## rock-salt NaF (space group Fm-3m)
PBE0 results
clamped-ion dielectric permittivity ε(∞): 1.77
lab value: electronic permittivity = 1.74 (NaCl structure, square of refractive index)

## 2H-molybdenum diselenide (space group P6_3/mmc, no. 194), cell and ions relaxed in r2SCAN+rVV10
r²SCAN results
clamped-ion dielectric permittivity ε(∞): 12.9
lab value: electronic permittivity = 17.1 (2H, in the basal plane, infrared reflectivity)

## orthorhombic iodine
B3LYP results
remark: it relaxed far from the starting structure
clamped-ion dielectric permittivity ε(∞): 3.13

## t-zirconium oxide
HSEsol results
clamped-ion dielectric permittivity ε(∞): 4.80
lab value: electronic permittivity = 4.9 (tetragonal, average over directions)

## cubic potassium tantalum oxide, geometry optimized at the r²SCAN-D4 level
r²SCAN results
clamped-ion dielectric permittivity ε(∞): 4.91
lab value: electronic permittivity = 4.592

## phenacite (beryllium silicate)
HSE06 results
clamped-ion dielectric permittivity ε(∞): 2.71

## zinc chromite (space group Fd-3m, no. 227)
revPBE results
clamped-ion dielectric permittivity ε(∞): 5.91

## bismuth oxyselenide (space group I4/mmm, no. 139)
PBE results
clamped-ion dielectric permittivity ε(∞): 12.7
lab value: electronic permittivity = 13.3 (single crystal, in the basal plane, infrared reflectivity fit)

## zinc blende boron phosphide (space group F-43m, no. 216)
RPBE results
clamped-ion dielectric permittivity ε(∞): 9.14
lab value: electronic permittivity = 8.2 (zinc-blende)

## alpha-sodium molybdate, cell and ions relaxed in r2SCAN+rVV10
r²SCAN results
clamped-ion dielectric permittivity ε(∞): 2.83

## α-tin(II) selenide (space group Pnma, no. 62)
BLYP results
remark: it relaxed far from the starting structure
clamped-ion dielectric permittivity ε(∞): 8.53
lab value: electronic permittivity = 18 (single crystal, along b, 295 K, far-infrared reflectance)

## Ba2EuO6Sb (space group Fm-3m, no. 225), based on the r2SCAN crystal structure
HSE06 results
remark: on the structure from r²SCAN
clamped-ion dielectric permittivity ε(∞): 3.88

## orthorhombic germanium monoselenide
HSE06 results
clamped-ion dielectric permittivity ε(∞): 11.6

## rutile-type manganese difluoride, geometry optimized at the r²SCAN-D4 level
HSE06 results
remark: on the structure from r²SCAN+D4
clamped-ion dielectric permittivity ε(∞): 2.30
lab value: electronic permittivity = 2.25 (rutile, single crystal, along c, infrared reflectivity)

## rock salt nickel monoxide
PBEsol+U results
remark: on the crystal relaxed again in that, with a U of 6.2 eV on Ni
clamped-ion dielectric permittivity ε(∞): 5.80
lab value: electronic permittivity = 5.7 (298 K)

## scheelite-type calcium molybdate
BLYP results
clamped-ion dielectric permittivity ε(∞): 3.77

## Ca2InNbO6 (space group P2_1/c, no. 14)
revPBE+D3 results
clamped-ion dielectric permittivity ε(∞): 4.76

## chalcopyrite zinc silicon phosphide
r²SCAN results
clamped-ion dielectric permittivity ε(∞): 9.38
lab value: electronic permittivity = 9.68 (along c, 300 K, infrared reflectivity)

## hexagonal zinc(II) sulfide
LDA results
clamped-ion dielectric permittivity ε(∞): 6.11
lab value: ZnS (cubic, F-43m): electronic permittivity = 5.13

## thenardite (Na2SO4) (space group Fddd)
PBE0 results
clamped-ion dielectric permittivity ε(∞): 2.12

## kyawthuite (bismuth antimonate)
revPBE results
clamped-ion dielectric permittivity ε(∞): 5.51

## beryl (Be3Al2Si6O18)
r2SCAN0 results
clamped-ion dielectric permittivity ε(∞): 2.33

## Mg2Si (space group Fm-3m)
r2SCAN+D3 results
clamped-ion dielectric permittivity ε(∞): 12.6
lab value: electronic permittivity = 13.3 (300 K, quoted from Madelung's handbook)

## cubic scandium trifluoride
PBEsol results
clamped-ion dielectric permittivity ε(∞): 2.25

## Nb4O15Sr5 (space group P-3c1, no. 165)
r2SCAN+D3 results
clamped-ion dielectric permittivity ε(∞): 4.50

## Ag2MoO4 (space group Fd-3m)
RPBE results
clamped-ion dielectric permittivity ε(∞): 4.63

## Ruddlesden-Popper strontium orthotitanate (space group I4/mmm, no. 139)
PBEsol results
clamped-ion dielectric permittivity ε(∞): 5.03
lab value: electronic permittivity = 4.5 (powder, infrared reflectivity fit)

## BaNd2O5Zn (space group I4/mcm, no. 140)
LDA results
clamped-ion dielectric permittivity ε(∞): 4.87

## bismuth zinc oxyborate (space group Pba2, no. 32)
HSE06+D3 results
clamped-ion dielectric permittivity ε(∞): 4.07

## columbite-type calcium metaniobate
LDA results
clamped-ion dielectric permittivity ε(∞): 4.85

## cobalt gallate (space group Imma, no. 74), based on the r2SCAN crystal structure
HSE06 results
remark: on the structure from r²SCAN
clamped-ion dielectric permittivity ε(∞): 3.90

## orthorhombic YFeO3 (space group Pnma)
PBE results
clamped-ion dielectric permittivity ε(∞): 11.5